With r²SCAN, we obtain for SnGeSi4C4 [Cm, monoclinic] a lattice constant a of 17.38 Å, a b of 3.260 Å, a unit-cell parameter c of 4.787 Å, a calculated density of 4.470 g/cm^3, a mean nearest-neighbour (NN) spacing of 1.962 Å and a lattice angle β of the conventional cell of 105.5 deg.
With PET-OMAD-S (machine-learned potential), we obtain for MgCdZn4Se6 [P3m1, trigonal] a lowest q = 0 optical phonon frequency ν_opt (minus sign if imaginary) of 25.90 cm-1.
With HSE, we obtain for TlIn4I5 [R-3m, rhombohedral] an elastic modulus C33 of 17.90 GPa, an elastic modulus C44 of 10.43 GPa, a Hill-averaged Poisson ratio of 0.314, a longitudinal acoustic velocity (polycrystalline average) of 2.101 km s⁻¹, a transverse elastic wave velocity in the polycrystal of 1.095 km s⁻¹ and a Debye temperature derived from elastic moduli of 103.5 K.
With r²SCAN, we obtain for Cs3PSeS2 [Cm, monoclinic] (Cm ordering, 33% unlike pairs) a volume per atom of 36 A^3/atom.
With r²SCAN, we obtain for NaSr2Fe2N3 [C2/c, monoclinic] (under uniaxial strain of -4.5% in the [100] direction, other dimensions fixed) an orientationally averaged effective hole mass (harmonic average) of 1.237 m_0, a maximum site-projected spin moment of 2.636 μB, an elastic strain energy of 10.30 meV per atom and a uniaxial tensile stress (negative in compression) of -4.449 GPa.
With HSE, we obtain for Ni2S2ClI [Pmm2, orthorhombic] an electronic density of states near the Fermi level (within about 0.2 eV) of 0.163 states/eV per atom.
Calculations on Cs2Ba2PAs [P4mm, tetragonal] with DFT-LDA yield a CBM effective mass of 0.27 m_0.
With GGA-PBEsol, we obtain for NpCuNO [P4/nmm, tetragonal] a ΔEf of -1.1 eV/atom.
Calculations on Al3LuSc2O9 [P3m1, trigonal] with DD-PBE0 yield a calculated Eg of 4.6 eV.
Calculations on B2 RhIn ((001) plane strained biaxially by -1.5%) with GGA-PBEsol yield a volume per atom of 16 A^3/atom. Experiment gives unstrained RhIn (Pm-3m) a volume of 16.32 Å³/atom (diffraction).
Calculations on Hf4Ir3Au [Pm, monoclinic] with r²SCAN yield a volume per atom of 18 A^3/atom.
With r²SCAN, we obtain for WIrNi4 [F-43m] (-1% biaxial strain in the (001) plane) a calculated density of 14.68 g/cm^3, a mean nearest-neighbour (NN) spacing of 2.421 Å, a shortest bond length from Ni to its first coordination sphere of 2.288 Å, a longest Ni bond length in the first coordination shell of 2.312 Å and a (001) out-of-plane strain of 0.886 %.
Calculations on cubic Si3N4 (under uniaxial strain of +1.6% in the [110] direction, other dimensions fixed) with r²SCAN yield an orientationally averaged effective hole mass (harmonic average) of 0.737 m_0, an elastic strain energy of 4.559 meV per atom and a uniaxial tensile stress (negative in compression) of 11.34 GPa.
Calculations on CH4N2Se [Pmc2_1, orthorhombic] (external pressure of 2 GPa) with DD-r²SCANH yield a calculated Eg of 5.1 eV.
With GGA-PBEsol, we obtain for KNiGaF6 [P312] (spins up-up-down) a mean nearest-neighbour (NN) spacing of 2.005 Å.
Calculations on Na2AgPS4 [I-4] with GGA-PBEsol (remark: doubtful) yield a CBM effective mass of 0.30 m_0.
With MACE-MPA-0 (machine-learned potential), we obtain for SrAg3 [P63/mmc] a lowest q = 0 optical phonon frequency ν_opt (minus sign if imaginary) of 39.84 cm-1.
Calculations on InNbS3 [P2_1/m, monoclinic] (+1% biaxial strain parallel to (100), zero out-of-plane strain) with rev-vdW-DF2 yield an electronic density of states near the Fermi level (within about 0.2 eV) of 0.202 states/eV per atom, an elastic strain energy of 1.460 meV per atom and a mean in-plane stress (negative in compression) of 1.315 GPa.
Calculations on Ti6SiGe5 [C2, monoclinic] with SevenNet-l3i5 (machine-learned potential) yield a volume per atom of 16 A^3/atom.
Calculations on TiCu2Al [P4/mmm, tetragonal] (P4/mmm ordering, 33% unlike pairs) with BEEF-vdW yield an electronic density of states near the Fermi level (within about 0.4 eV) of 0.639 states/eV per atom, an electron spin polarization in an energy window around EF of 6.41 % and a maximum site-projected spin moment of 0.564 μB.
With PBEsol+D3(BJ), we obtain for Li10SnP2S12 [P42mc] a calculated Eg of 2.0 eV.
With r²SCAN, we obtain for Zr3CN2 [P-3m1, trigonal] a calculated Eg of 0.0 eV.
With WC, we obtain for RbGeCl3 [Pmn2_1, orthorhombic] a CBM effective mass of 0.83 m_0.
Calculations on BeZn4Se3Te2 [Imm2, orthorhombic] with SevenNet-l3i5 (machine-learned potential) yield an arithmetic mean of the Voigt and Reuss shear moduli of 21.27 GPa, a Young's modulus E in the Hill approximation of 56.08 GPa, a Hill-averaged Poisson ratio of 0.318, a longitudinal acoustic velocity (polycrystalline average) of 3.938 km s⁻¹, a transverse elastic wave velocity in the polycrystal of 2.034 km s⁻¹ and a Debye temperature derived from elastic moduli of 233.0 K.
With r²SCAN, we obtain for AcFeO6Cl [P312, trigonal] an electron spin polarization in an energy window around EF of -98.33 % and a maximum site-projected spin moment of 1.738 μB.
With GGA-PBEsol, we obtain for Y4AuAsSe2 [Cmmm, orthorhombic] an electronic density of states near the Fermi level (within about 0.4 eV) of 0.496 states/eV per atom and an energy relative to the P2/m ordering of -17.55 meV per atom.
Calculations on Mg4HfSiO8 [P3m1, trigonal] with r²SCAN yield a CBM effective mass of 0.44 m_0.
Calculations on HfNb2N [Cmc21] with GGA-PBEsol yield a ΔEf of -0.8 eV/atom.
Calculations on Tl2PdS2 [Cmc2_1, orthorhombic] (using the K2PdS2 cell parameters) with r²SCAN (remark: doubtful: the gap is so narrow that the bands may be inverted) yield a CBM effective mass of 0.60 m_0.
With GGA-PBEsol, we obtain for Co3Pt [P-6m2] a calculated Eg of 0.0 eV.
With vdW-DF-C09, we obtain for KLi3S2 [R-3m, rhombohedral] (remark: without LO-TO splitting) a highest optical phonon frequency at Γ of 483 cm-1.
With HSE06+D3, we obtain for C4Cl6 [C2/m, monoclinic] (external pressure of 6 GPa) a longest Cl bond length in the first coordination shell of 1.750 Å and a (V − V0)/V0 of -36.94 %.